SeCl4 (C2/c): theory against experiment

### Volume
| source | value | notes |
|---|---|---|
| optB88-vdW | 26.58 Å³/atom | calculated |
| BEEF-vdW | 30.43 Å³/atom | calculated |
| PBEsol | 30.07 Å³/atom | calculated |
| r2SCAN+D3 | 26.82 Å³/atom | calculated |
| r2SCAN | 28.78 Å³/atom | calculated |
| vdW-DF3-opt2 | 25.95 Å³/atom | calculated |
| rev-vdW-DF2 | 26.62 Å³/atom | calculated |
| rVV10 | 26.41 Å³/atom | calculated |
| MACE-MPA-0 (a learned potential that was trained on PBE), at its own relaxed structure and not DFT's | 33.57 Å³/atom | calculated |
| SCAN | 27.79 Å³/atom | calculated |
| HSEsol | 30.8 Å³/atom | calculated |
| LDA | 24.07 Å³/atom | calculated |
| r2SCAN-L | 28.13 Å³/atom | calculated |
| MS2 | 30.71 Å³/atom | calculated |
| expt. | 27.18 Å³/atom | diffraction |

### Formation energy
| source | value | notes |
|---|---|---|
| LAK | -0.492 eV/atom | calculated |
| HSEsol | -0.376 eV/atom | calculated |
| rev-vdW-DF2 | -0.512 eV/atom | calculated |
| PET-MAD (a learned potential that was trained on r2SCAN), at its own relaxed structure and not DFT's | -0.451 eV/atom | calculated |
| r2SCAN-L | -0.431 eV/atom | calculated |
| LDA | -0.577 eV/atom | calculated |
| PET-OMATPES (a learned potential that was trained on r2SCAN), at its own relaxed structure and not DFT's | -0.442 eV/atom | calculated |
| rVV10 | -0.537 eV/atom | calculated |
| r2SCAN | -0.445 eV/atom | calculated |
| vdW-DF3-opt2 | -0.541 eV/atom | calculated |
| BEEF-vdW, with its ensemble's spread | -0.468 eV/atom | calculated |
| MACE-MPA-0 (a learned potential that was trained on PBE), at its own relaxed structure and not DFT's | -0.349 eV/atom | calculated |
| r2SCAN0 | -0.372 eV/atom | calculated |
| PBEsol | -0.443 eV/atom | calculated |
| expt. | -46.1 kcal/mol, or -0.4 eV/atom | formation enthalpy, 298 K |